Simulation summary

Zn3CdSeTe3 [P3m1], at 4.5 GPa / HSE06@PBE / calculated E_g^dir: 1.089 eV
rutile-type iron(II) fluoride, ε_biax = +2% in the (001) plane, all other strains zero / r²SCAN / calculated E_g^dir: 1.177 eV
Ti2CaBaO6 [Fm-3m], at the lattice parameters of BaSrTi2O6 / HSE03 / calculated E_g^dir: 2.944 eV
trigonal Se [P3221], +1.6% biaxial strain in the (0001) plane, other dimensions held / PBEsol+D3 / calculated E_g^dir: 0.295 eV; vs experiment: unstrained Se (P3221): smallest direct gap = 1.95 eV (at an unstated temperature)
β-Si3N4 [P63/m], +2% biaxial strain in the (0001) plane / HSE06@PBE / calculated E_g^dir: 5.878 eV; vs experiment: unstrained Si3N4 (γ, spinel, Fd-3m): band gap = 5.05 eV
gallium nitride, 2D sheet / PBEsol / calculated E_g^dir: 2.492 eV
antifluorite sodium selenide [Fm-3m] / HSE06@PBE / calculated E_g^dir: 2.854 eV
1T-hafnium diselenide, ε_biax = +3% in the (0001) plane, all other strains zero / optB88-vdW / calculated E_g^dir: 1.302 eV; vs experiment: unstrained HfSe2 (1T, P-3m1): smallest direct gap = 2.02 eV (reflectivity)
CsCl-type cesium bromide [Pm-3m], at 3 GPa / r²SCAN / calculated E_g^dir: 5.225 eV; vs experiment: CsBr (Pm-3m) at ambient pressure: band gap = 7.3 eV
NaKSe [Pnma] / HSE06@PBE / calculated E_g^dir: 3.064 eV
Ti2YKO6 [P4/mmm], at 3 GPa / r²SCAN / calculated E_g^dir: 2.633 eV
K2LiInCl6 [P4/mmm] / HSE06@PBE / calculated E_g^dir: 2.946 eV
hafnium germanate [P-4m2], at the lattice parameters of HfZrO4 / PBE / calculated E_g^dir: 0.338 eV
ZnCa4O5 [I4/mmm] / r²SCAN / calculated E_g^dir: 3.161 eV
TiSnPb2O6 [P2_1/c] / PBEsol / calculated E_g^dir: 1.526 eV
hexagonal boron nitride, under biaxial strain of +3% in the (0001) plane / LDA / calculated E_g^dir: 3.171 eV; vs experiment: BN (hexagonal (h-BN), P63/mmc): smallest direct gap = 6.4 eV (film, 300 K, photocurrent spectroscopy)
HfZr3Se8 [C2/m] / PBEsol (remark: doubtful: the gap is so narrow that the bands may be crossed or inverted) / calculated E_g^dir: 0.198 eV
Ga3P2As [Imm2] / HSE06@PBE / calculated E_g^dir: 2.222 eV
AlGa5N6 [Cm], under biaxial strain of -3.6% in the (001) plane / HSE06@PBE / calculated E_g^dir: 3.768 eV
Al3GaAs3Sb [Cm], under +1.5% shear between [001] and [010] / HSE06@PBE / calculated E_g^dir: 1.701 eV
titanium dioxide [P6_222], under +3% shear between [1-100] and [11-20] / PBEsol / calculated E_g^dir: 3.463 eV; vs experiment: unstrained TiO2 (anatase, I41/amd): smallest direct gap = 3.5 eV
ordered In0.5Ga0.5S, 2D sheet, at the lattice parameters of InGaSe2 / GLLB-SC / calculated E_g^dir: 2.153 eV
elpasolite Cs2LiYCl6 [Fm-3m] / HSE06 / calculated E_g^dir: 6.382 eV; vs experiment: band gap = 7.5 eV (estimate from optical spectroscopy)
ZrPtSSe3, 2D sheet, isotropic in-plane strain of +0.75% / GLLB-SC / calculated E_g^dir: 1.591 eV